SrCa2As2 (P-3m1), +1.2% biaxial strain in the (0001) plane by r2SCAN meta-GGA → wavenumber of the lowest-lying optical phonon at the Brillouin zone centre (negative if imaginary) 97.28 cm^-1, average ε_∞ 6.476, polarization-averaged long-wavelength refractive index 2.545, double refraction (n_e − n_o) 0.085
RuO2 (P4_2/mnm, no. 136), +5.4% shear strain between [110] and [001] by DFT-LDA → DOS near E_F (about ±0.2 eV) 0.590 states/eV per atom, polarization-averaged intraband plasma energy 3.566 eV, ⟨ρλ⟩ (orientational average) 12.09 10⁻¹⁶ Ω m²; vs experimental value: unstrained RuO2 (P42/mnm): plasma energy 5.22 eV (Drude term of Drude-Lorentz fit, bulk)
MgAl2O4 spinel (Fd-3m), -2.4% biaxial strain in the (111) plane by PET-MAD-S 1.6+D3(BJ) (machine-learned potential) → E(ε) − E(0) 16.02 meV/atom, average in-plane normal stress (+ tensile, − compressive) -11.83 GPa
ZnCd2MgTe4 (Pmm2, no. 25) by HSE06 hybrid DFT → unit cell dimension a 4.546 Å, cell length b 9.114 Å, c-axis lattice parameter 6.427 Å, volumetric mass density 5.144 g cm⁻³, avg. NN distance r_NN 2.743 Å, mean nearest-neighbour (NN) distance of cadmium for a coordination number of 4 2.833 Å
AgY3O6 (P2/m, no. 10), on the lattice of La3AgO6 by HSE06 hybrid DFT → calculated lowest direct band-gap energy E_dir 2.089 eV
Cd2ZrO4 (Imma) by r²SCAN+D3(BJ) (remark: without LO-TO splitting) → ω_max(Γ) 640 cm^-1
Al8CoFeMn2 (I4/mmm, no. 139) by PET-OMat-S (machine-learned potential) → ΔH_f -0.32 eV/atom
NaSbSe2 (R-3m, no. 166) by DFT-LDA → average volume per atom 24.4 Å3/atom
ZnSb2Se (R3m, no. 160) by rVV10 → G_H 15.96 GPa, VRH Young's modulus 41.27 GPa, c11 74.09 GPa, c12 27.17 GPa, c13 18.84 GPa, c33 39.44 GPa
ZrV2S4Se2 (P-3m1) by rVV10 → volumetric mass density 4.252 g cm⁻³, avg. NN distance r_NN 2.487 Å, unit cell dimension a 3.507 Å, c-axis lattice parameter 17.57 Å, average Zr-site bond length (6 nearest neighbors) 2.550 Å
Ti3C2 (C2/m, no. 12) by DFT (PBEsol) → DOS near E_F (about ±0.2 eV) 0.418 states/eV per atom
AgNb (P4/nmm, no. 129) by r2SCAN meta-GGA → ΔH_f 0.12 eV/atom
NbZrBa2O6 (Fm-3m, no. 225), at 2 GPa by DFT (PBEsol) → electron-phonon interaction constant lambda 0.178, electronic MFP λ_e (T = 300 K) 16.00 nm
BaLa2O2 (I4/mmm) by HISS → K_0 29 GPa
Al3Ga2InSb6 (P3m1, no. 156), at 4 GPa by HSE06 hybrid DFT (remark: without LO-TO splitting) → ω_max(Γ) 355 cm^-1
AlNb2TaB8 (P6/mmm, no. 191) by PET-OMAD-S (machine-learned potential) → K_0 232 GPa
Zn2HgMgTe2Se2 (C2, no. 5) by DFT (PBEsol) (remark: doubtful) → ε(0) 12.4
Te4Sb3AsBr4 (Cm, no. 8), on the lattice of Te4Sb3AsI4 by rVV10 → calculated band-gap energy 0.69 eV
Sn2Si2CGe3 (Cm, no. 8) by SCAN+rVV10 → average volume per atom 21.2 Å3/atom
BiSb3S4Te2 (Cm, no. 8) by HISS → calculated band-gap energy 1.06 eV
FeCo2Sn4 (I4/mmm) by r2SCAN meta-GGA (remark: doubtful) → wavenumber of the lowest-lying optical phonon at the Brillouin zone centre (negative if imaginary) -35.38 cm^-1
1T-HfSe2 (P-3m1, no. 164), at 1 GPa by r²SCAN+D3(BJ) (remark: doubtful: two programs disagree under rev-vdW-DF2) → calculated band-gap energy 0.67 eV; vs experimental value: HfSe2 (1T octahedral layered, P-3m1) at ambient pressure: band gap 1.13 eV
arsenopyrite-type FeAsSe by DFT (PBEsol) → average volume per atom 15.3 Å3/atom
IrB3 (P-6m2) by DFT (PBEsol) → DOS near E_F (about ±0.2 eV) 0.393 states/eV per atom, average v_F 5.905 10⁵ m/s, polarization-averaged intraband plasma energy 7.078 eV, free-carrier plasma energy in the ab plane 5.217 eV, c-axis Drude plasma frequency 9.791 eV, ⟨ρλ⟩ (orientational average) 6.755 10⁻¹⁶ Ω m²
HfTiC2 (Pmmn) by rev-vdW-DF2 → DOS near E_F (about ±0.2 eV) 0.143 states/eV per atom
Al3ZrHf2 (Cmmm, no. 65), on the lattice of Hf2ZrIn3 by HISS → calculated band-gap energy 0.00 eV
Al3ZnCa3Ge2 (P-62m, no. 189) by SOGGA → DOS near E_F (about ±0.2 eV) 0.349 states/eV per atom
NaC (Immm, no. 71) by HSE06 hybrid DFT → average volume per atom 17.8 Å3/atom; vs experimental value: volume 18.05 Å³/atom (diffraction)
cinnabar-type HgTe, +2% biaxial strain in the (11-20) plane, other dimensions held by HSE06 hybrid DFT → avg. NN distance r_NN 2.687 Å, shortest Hg–neighbor distance in the first coordination shell 2.687 Å, distance from Hg to its farthest first-shell neighbor 2.689 Å
AgPtSc2 (P4/mmm, no. 123) by SCAN → ΔH_f -0.97 eV/atom
ZnSrSi3 (I4mm, no. 107) by OFR2 → DOS near E_F (about ±0.2 eV) 0.292 states/eV per atom
galena (PbS) (Fm-3m, no. 225), -1.5% uniaxial strain along [110] by DFT-LDA → average volume per atom 24.9 Å3/atom; vs experimental value: unstrained PbS (Fm-3m): volume 25.91 Å³/atom (150 K, diffraction)